- tetragonal Al₂InAsSb₂ (space group I-4m2, no. 119): PBEsol E_f -0.16 eV per atom
- tetragonal NbSiC₂ (space group P-4m2, no. 115): r²SCAN+SOC (remark: doubtful: it includes the strain energy of another functional's geometry) E_f -0.03 eV per atom
- cubic Ga₃BP₄ (space group P-43m, no. 215): PBEsol E_f -0.28 eV per atom
- In5Sn (space group R32): PET-MAD-S 1.6 (machine-learned potential) E_f 0.05 eV per atom
- CdHgS2 (space group P-4m2): PET-OMAD-S (machine-learned potential) E_f -0.41 eV per atom
- K2PdCl4 (space group P4/mmm): rev-vdW-DF2 E_f -1.55 eV per atom; vs lab value: formation enthalpy -259 kcal/mol, or -1.6 eV/atom
- tetragonal ordered Mg₀.₂₅Zn₀.₇₅Te (space group I-42m, no. 121): PBEsol E_f -0.49 eV per atom
- tetragonal PtMo₂Ti (space group P4₂/mmc, no. 131): r2SCAN E_f -0.33 eV per atom
- rhombohedral Ti₂CAs (space group R-3m, no. 166): r2SCAN E_f -0.96 eV per atom
- trigonal AlRuTi₂ (space group P3m1, no. 156): r²SCAN+SOC E_f -0.27 eV per atom
- rhombohedral B₄C₃ (space group R-3m, no. 166): PBEsol E_f 0.22 eV per atom
- HfTa2C3 (space group P-3m1): LDA (remark: doubtful: it includes the strain energy of another functional's geometry) E_f -0.83 eV per atom
- cubic AlIrRuTi (space group F-43m, no. 216): PBEsol E_f -0.98 eV per atom
- VWCO (space group R3m): PBE E_f -0.71 eV per atom
- hexagonal GaLiGe (space group P6₃mc, no. 186): PBEsol E_f -0.29 eV per atom
- 4H-ZnS, P63mc starting geometry: PET-OMAD-S (machine-learned potential) E_f -0.83 eV per atom; vs lab value: ZnS (phase not stated): formation enthalpy -1.051 eV/atom (298 K)
- tetragonal Al₂GaP₃ (space group I-4m2, no. 119): PET-MAD-S 1.6 (machine-learned potential) E_f -0.66 eV per atom
- Cu3Au-type CdPt₃: PET-OMat-S (machine-learned potential) E_f -0.18 eV per atom
- B2 RuAl (space group Pm-3m): SevenNet-0 (machine-learned potential) E_f -0.69 eV per atom; vs lab value: formation enthalpy -124 kJ/mol (give or take 0.017, by direct synthesis calorimetry)
- InGaAlN3 (space group P3m1): PBE E_f -0.45 eV per atom
- TiTaAl2 (space group I4/mmm): PBEsol E_f -0.33 eV per atom
- cubic TlH₃ (space group Pm-3m, no. 221): LDA E_f 0.35 eV per atom
- β-NaN₃: SevenNet-l3i5 (machine-learned potential) E_f -0.16 eV per atom; vs lab value: formation enthalpy 21.7 kJ/mol (298.15 K)
- MoTiC2 (space group R-3m): r2SCAN E_f -0.58 eV per atom
- tetragonal Ti₃Ag (space group I4/mmm, no. 139): PBEsol E_f 0.05 eV per atom
- cubic Sr₄S₃O (space group Pm-3m, no. 221): PBEsol E_f -2.21 eV per atom
- rock-salt CaTe (space group Fm-3m): AM05 E_f -1.68 eV per atom; vs lab value: formation enthalpy -272.1 kJ/mol
- marcasite FeS₂ (space group Pnnm, no. 58): PBEsol E_f -0.71 eV per atom; vs lab value: formation enthalpy -169.4 kJ/mol (marcasite, 298 K)
- tetragonal ordered Hf₀.₅Ti₀.₂₅Zr₀.₂₅N (space group I-4m2, no. 119): PBE E_f -1.78 eV per atom
- tetragonal Cu₂AgNi (space group P4/mmm, no. 123): r2SCAN E_f 0.17 eV per atom
- tetragonal Al₃Ag (space group I4/mmm, no. 139): MACE-MPA-0 (machine-learned potential) E_f 0.04 eV per atom
- tetragonal Pd₂LaGe₂ (space group I4/mmm, no. 139): PBEsol E_f -0.89 eV per atom